Simulation summary

Q: What does HSE06@PBE give for CuAu-ordered In₀.₅Ga₀.₅P?
A: The calculated minimum direct band gap is 1.745 eV.
As measured, In0.5Ga0.5P (alloy, F-43m) has a band gap of 1.9 eV (298 K, direct, random alloy (disordered Ga/In)).

Q: What does optB86b-vdW give for epsilon-FeSi?
A: The calculated minimum direct band gap is 0.169 eV.
Experiment gives it a smallest direct gap of 0.08 eV (single crystal, 4.2 K, infrared reflectivity and THz spectroscopy).

Task: estimate the WC result for F₆PtZn (R3̄).
Answer: calculated minimum direct band gap 2.155 eV

Q: What does PBE0@PBE give for BrCl₂La (Pm) ([100] axis strained uniaxially by -3%)?
A: The calculated minimum direct band gap is 6.928 eV.